{"compound": "Cs1 Cu1 Se3 Zr1 (130) surface", "space_group": "Cmcm, no. 63", "method": "r²SCAN", "surface energy [J/m2]": 0.32}
{"compound": "RbTl2Sn2", "space_group": "I4/mmm", "system": "(211) surface", "method": "r²SCAN+rVV10", "surface energy [J/m2]": 0.54}
{"compound": "A15 trimolybdenum silicide", "method": "r²SCAN", "volume [Å³/atom]": 14.6, "experiment": "volume 14.64 Å³/atom (diffraction)"}
{"compound": "ordered Cd0.8Zn0.2Te", "space_group": "I-4, no. 82", "system": "temperature: 900, bands: hse06, carriers: electrons, doping: 19", "method": "AMSET without the carriers' screening of phonons (r²SCAN's bands fitted to HSE06's, with spin-orbit coupling)", "share of polar phonons in the pure crystal's scattering of electrons at 900 K [%]": 93, "rate at which polar phonons scatter electrons in the pure crystal at 900 K [per ps]": 89.2, "Seebeck coefficient with 10¹⁹ electrons per cm³ at 900 K by AMSET [μV/K]": -172}
{"compound": "Mn5 Na4 O12", "space_group": "C2, no. 5", "system": "element: O", "method": "harmonic phonons in HSE06 (as a correction to r²SCAN's, with PBEsol+U's Born charges)", "lowest optical phonon at Γ (negative if imaginary) by HSE06 [cm⁻¹]": 99, "highest phonon at Γ without the LO shift by HSE06 [cm⁻¹]": 715, "lowest phonon among the waves that double the cell (negative if imaginary) by HSE06 [cm⁻¹]": 34, "most imaginary phonon (negative, or 0 if there is none) by HSE06 [cm⁻¹]": 0, "top of the phonon spectrum by HSE06 [cm⁻¹]": 736, "mean phonon frequency by HSE06 [cm⁻¹]": 392}
{"compound": "Si2 Tc2 Th1", "space_group": "I4/mmm, no. 139", "method": "r²SCAN", "density [g/cm³]": 9.04, "energy above competing phases [meV/atom]": -1, "cohesive energy [eV/atom]": 6.25, "states at Fermi level [per eV per atom]": 0.89}
{"compound": "Al1 B1 Mg1 O4", "space_group": "Ccc2, no. 37", "method": "HSE", "theoretical least direct gap [eV]": 6.65}
{"compound": "Au1 Be3 Ir2", "space_group": "P4/mmm, no. 123", "method": "r²SCAN", "bulk modulus [GPa]": 212}